Computed values

compound; symmetry; case; measured; functional; theoretical energy band gap [eV]
Y3TiN; Pm-3m; -; -; r2SCAN meta-GGA; 0.00
Ga5N2P2As; Imm2, orthorhombic; -; -; evGW@r²SCAN; 1.59
rock-salt CdS; -; -; CdS (P63mc): band gap = 2.42 eV; r²SCAN0; 2.24
CsKMg2BiSb; Aem2; -; -; M05-2X; 2.95
SnAs2O7; P63/m; -; -; DD-r²SCANH; 6.56
HfZr2S5Te; P1; +1% biaxial strain in the (001) plane; -; LC-ωPBE; 6.05
Hf3SnPb2O9; Cmmm, orthorhombic; -; -; GW (G0W0 from r²SCAN); 2.83
BiPd9Fe2; I4/mmm, tetragonal; I4/mmm order with 56% unlike pairs; -; PBEsol+DMFT; 0.00